{"compound": "Ir4Co3Ni3", "space_group": "No. 59", "system": "(2+2) SL", "method": "r²SCAN", "remark": "doubtful: it includes the strain energy of another functional's geometry", "enthalpy of formation [eV per atom]": 0.07}
{"compound": "NbPtSe3Te", "space_group": "P3m1", "method": "HSE06+D3(BJ)", "remark": "doubtful: it includes the strain energy of another functional's geometry", "enthalpy of formation [eV per atom]": -0.54}
{"compound": "SrCaPd4Al2", "space_group": "Pmm2", "system": "1 + 1 superlattice", "method": "BEEF-vdW", "remark": "doubtful: it includes the strain energy of another functional's geometry", "enthalpy of formation [eV per atom]": -0.73}
{"compound": "B2 ruthenium aluminide", "method": "r²SCAN", "enthalpy of formation [eV per atom]": -0.73, "expt.": "formation enthalpy -120 kJ/mol"}
{"compound": "hafnium germanate", "space_group": "No. 141", "method": "MACE-MPA-0 (machine-learned potential)", "enthalpy of formation [eV per atom]": -2.76}
{"compound": "AuB2", "space_group": "No. 191", "method": "PET-OMat-S (machine-learned potential)", "enthalpy of formation [eV per atom]": 0.64}
{"compound": "YAsTe", "space_group": "No. 62", "method": "AM05", "remark": "doubtful: it includes the strain energy of another functional's geometry", "enthalpy of formation [eV per atom]": -1.21}
{"compound": "Heusler FeCo2Ga", "method": "r²SCAN", "enthalpy of formation [eV per atom]": -0.28, "expt.": "formation enthalpy -103 kJ/mol (give or take 0.027, at 298 K, by direct synthesis calorimetry)"}
{"compound": "CaGeN", "space_group": "No. 129", "method": "vdW-DF3-opt1", "enthalpy of formation [eV per atom]": -0.87}
{"compound": "TmPdSb", "space_group": "No. 216", "method": "PBEsol", "enthalpy of formation [eV per atom]": -0.96}
{"compound": "GaTeSiAs", "system": "sheet", "method": "PBEsol+D3(BJ)", "enthalpy of formation [eV per atom]": 0.05}
{"compound": "In2Ag3Au3Sb2", "space_group": "No. 25", "system": "(1+1) SL", "method": "PET-OMAD-S (machine-learned potential)", "remark": "doubtful: it relaxed to a cell whose proportions differ from the given one's by over 8%", "enthalpy of formation [eV per atom]": -0.04}
{"compound": "LaCuZn2Si", "space_group": "No. 44", "method": "AM05", "remark": "doubtful: it includes the strain energy of another functional's geometry", "enthalpy of formation [eV per atom]": -0.40}
{"compound": "Ba2Mg4CoPt", "space_group": "No. 38", "system": "(1+1) SL", "method": "MACE-MPA-0 (machine-learned potential)", "enthalpy of formation [eV per atom]": -0.23}
{"compound": "MnCu5", "space_group": "Amm2", "method": "LDA", "remark": "not the ground state; doubtful: it includes the strain energy of another functional's geometry", "enthalpy of formation [eV per atom]": 0.19}
{"compound": "Zr2Ti2TeSSe6", "space_group": "No. 6", "system": "(1+1) SL", "method": "revTPSS", "remark": "doubtful: it includes the strain energy of another functional's geometry", "enthalpy of formation [eV per atom]": -1.22}
{"compound": "SnS2", "space_group": "Fd-3m", "method": "r²SCAN", "enthalpy of formation [eV per atom]": -0.50, "expt.": "SnS2 (P-3m1): formation enthalpy -36.7 kcal/mol (298 K)"}
{"compound": "Cu2SnSTe2", "space_group": "No. 44", "method": "r2SCAN+SOC", "remark": "doubtful: it includes the strain energy of another functional's geometry", "enthalpy of formation [eV per atom]": -0.23}
{"compound": "Y2CdZn", "space_group": "No. 51", "method": "PBEsol", "enthalpy of formation [eV per atom]": -0.36}
{"compound": "HfZrAl", "space_group": "No. 12", "system": "(2+2) SL", "method": "r²SCAN", "enthalpy of formation [eV per atom]": -0.29}
{"compound": "manganese disulfide", "space_group": "No. 164", "method": "mBEEF", "remark": "doubtful: it includes the strain energy of another functional's geometry", "enthalpy of formation [eV per atom]": -0.67, "expt.": "MnS2 (Pa-3): formation enthalpy -223.9 kJ/mol (298 K)"}
{"compound": "CdHgMg4S2Te3Se", "space_group": "Cm", "system": "1 + 1 superlattice", "method": "PET-OMAD-S (machine-learned potential)", "enthalpy of formation [eV per atom]": -0.81}
{"compound": "chalcopyrite AgAlS2", "space_group": "I-42d", "method": "PET-OMAD-S+D3(BJ) (machine-learned potential)", "enthalpy of formation [eV per atom]": -0.80}
{"compound": "Cr4BC", "space_group": "No. 125", "system": "(1+1) SL", "method": "HSE06", "enthalpy of formation [eV per atom]": 0.53}
{"compound": "NbVRu3Ge2", "space_group": "No. 160", "system": "(2+2) SL", "method": "PBEsol", "enthalpy of formation [eV per atom]": -0.37}
{"compound": "SrRhNiSb2", "space_group": "No. 129", "method": "HSE06", "remark": "doubtful: it includes the strain energy of another functional's geometry", "enthalpy of formation [eV per atom]": -0.75}
{"compound": "NiPdAl", "space_group": "No. 127", "system": "(1+1) SL", "method": "r²SCAN", "enthalpy of formation [eV per atom]": -0.39}
{"compound": "Ca2CdZnSe2S2", "space_group": "No. 25", "system": "(1+1) SL", "method": "HSE06", "enthalpy of formation [eV per atom]": -1.34}
{"compound": "Ba8PbGeP2", "space_group": "No. 123", "system": "(2+2) SL", "method": "PET-OMat-S (machine-learned potential)", "enthalpy of formation [eV per atom]": -0.62}
{"compound": "RhPb2", "space_group": "No. 64", "method": "MACE-MPA-0 (machine-learned potential)", "enthalpy of formation [eV per atom]": -0.05}
{"compound": "MgNb2C", "space_group": "R-3m", "method": "RPA@r2SCAN", "enthalpy of formation [eV per atom]": -0.31}
{"compound": "BaLaCuSe3", "space_group": "No. 11", "method": "HSE06", "enthalpy of formation [eV per atom]": -1.85}